Computed values

BaGa2Se2Te2 (Cccm) by r2SCAN => volume 33.1 Å³/atom
AsNO (I212121) by PET-OMat-S (machine-learned potential) => volume 15.6 Å³/atom
CaLa2SnN (P4/mmm) by r²SCAN+rVV10 => volume 25.4 Å³/atom
SnPdTe3S (Cm) by BEEF-vdW => volume 27.0 Å³/atom
In4SnO8 (C2/m) by r2SCAN => volume 14.4 Å³/atom
BaCaBeSb2 (Cmc21), at 2 GPa by r²SCAN+SOC => volume 28.8 Å³/atom
YAlO2S (P4mm) by MACE-MPA-0+D3(BJ) (machine-learned potential) => volume 14.4 Å³/atom
Pt2Ge (I4/mmm) by SevenNet-l3i5 (machine-learned potential) => volume 17.4 Å³/atom
MgHf2C (R-3m) by HSEsol => volume 17.7 Å³/atom
BaHgS2 (R-3m) by r2SCAN => volume 39.0 Å³/atom [experimental value: BaHgS2 (Pmc21): volume 27.86 Å³/atom (296 K, diffraction)]
TiNb3S5Se3 (P3m1) by r²SCAN+rVV10 => volume 20.6 Å³/atom
TiTaN (P4/mmm) by SCAN+rVV10 => volume 12.5 Å³/atom
Y3Rh2Ag (P4/mmm), -1.5% biaxial strain in the (001) plane by WC => volume 20.4 Å³/atom
L12 NbCo3 by MS1 => volume 11.6 Å³/atom
Mg3ZnO4 (P-43m) by vdW-DF3-opt1 => volume 11.9 Å³/atom
Mo3Cu (P2/m) by WC => volume 14.7 Å³/atom
SbSO (I4/mmm), under uniaxial strain of +2% in the [110] direction by PBEsol => volume 17.3 Å³/atom
Sn3TeS3Se2 (P3m1) by rVV10 => volume 26.3 Å³/atom
Mg3SiO (Pm-3m) by WC => volume 14.9 Å³/atom
Sc3Pd2Ni (P4/mmm) by HSE06 => volume 17.2 Å³/atom
AgGe2P3 (Cm) by r2SCAN => volume 20.9 Å³/atom
Al3NP2 (P3m1), -1% biaxial strain in the (0001) plane by HSE06 => volume 16.6 Å³/atom
MgScCuZn (F-43m) by PBEsol => volume 16.3 Å³/atom
Sr2Pt2Al (Immm) by PET-OMat-S (machine-learned potential) => volume 24.3 Å³/atom